DFT results

Q: What does DFT-r2SCAN give for Cs2PdAs2 [Cmcm]?
A: The compression modulus is 19 GPa.

Q: What does DFT-r2SCAN give for ScPtAl [Pnma]?
A: The compression modulus is 136 GPa.

Q: What does DFT-r2SCAN give for Mg3IrO6 [R3]?
A: The compression modulus is 157 GPa.

Q: What does r2SCAN+rVV10 give for Ca3AgAl3Ge2 [P-62m]?
A: The compression modulus is 66 GPa.

Q: What does r2SCAN+rVV10 give for HgIn4Te2Se [P2/m]?
A: The compression modulus is 46 GPa.

Q: What does DFT-r2SCAN give for TcBe16Sn15As32 [P-4]?
A: The compression modulus is 69 GPa.

Task: estimate the DFT-r2SCAN result for Sc3Rh4Zn [R-3m].
Answer: compression modulus 157 GPa

Q: What does DFT-r2SCAN give for KC8 [Fddd]?
A: The compression modulus is 111 GPa.

Task: estimate the DFT-r2SCAN result for Sr2MgH6 [P-3m1].
Answer: compression modulus 47 GPa

Q: What does DFT-r2SCAN give for Ba2HfO4 [Pbam]?
A: The compression modulus is 107 GPa.

Q: What does DFT-r2SCAN give for ZrFeAl [Cmcm]?
A: The compression modulus is 116 GPa.

Q: What does DFT-r2SCAN give for Bi5CoFe4O15 [R3c]?
A: The compression modulus is 119 GPa.

Q: What does DFT-r2SCAN give for strontium scandate [Pnma]?
A: The compression modulus is 155 GPa.

Task: estimate the DFT-r2SCAN result for Na2Al2Si3O10·3H2O [Cc].
Answer: compression modulus 50 GPa

Task: estimate the r2SCAN+rVV10 result for Tl3S4 [R-3m].
Answer: compression modulus 43 GPa

Q: What does DFT-r2SCAN give for HfZrSb [Pnma]?
A: The compression modulus is 121 GPa.

Task: estimate the DFT-PBEsol result for Ga2Hf5N3 [R-3m].
Answer: compression modulus 186 GPa

Task: estimate the DFT-r2SCAN result for Lu6TaBi2 [P-62m].
Answer: compression modulus 62 GPa

Q: What does r2SCAN+rVV10 give for ordered LaTe0.25S0.75 [P6_3/mmc]?
A: The compression modulus is 79 GPa.

Q: What does DFT-r2SCAN give for La(CN2)F [Cmcm]?
A: The compression modulus is 105 GPa.

Task: estimate the DFT-r2SCAN result for scheelite YLF.
Answer: compression modulus 87 GPa
Measurements on LiYF4 (I41/a) find a bulk modulus of 80 GPa (equation-of-state fit to experimental data).

Task: estimate the r2SCAN+rVV10 result for InSbBr6 [C2].
Answer: compression modulus 14 GPa

Task: estimate the r2SCAN+rVV10 result for Ca2NiGe2 [C2/m].
Answer: compression modulus 66 GPa

Q: What does r2SCAN+rVV10 give for Nd2AgSe [R-3m]?
A: The compression modulus is 68 GPa.

Task: estimate the DFT-r2SCAN result for BaYMg17 [R3m].
Answer: compression modulus 37 GPa

Q: What does DFT-r2SCAN give for Sr5Sn3 [I4/mcm]?
A: The compression modulus is 29 GPa.

Q: What does r2SCAN+rVV10 give for Ca2PO3N [Pnma]?
A: The compression modulus is 105 GPa.

Q: What does DFT-r2SCAN give for pyrochlore yttrium hafnate?
A: The compression modulus is 182 GPa.

Q: What does DFT-r2SCAN give for AgBe4Cd3Sn8P16 [I-4]?
A: The compression modulus is 72 GPa.

Task: estimate the DFT-r2SCAN result for Sr4Ag3Cd [Pmm2].
Answer: compression modulus 29 GPa

Q: What does r2SCAN+D4 give for La4Ir2Br [R-3m]?
A: The compression modulus is 37 GPa.

Q: What does DFT-r2SCAN give for Zr2MoIn [Fm-3m]?
A: The compression modulus is 134 GPa.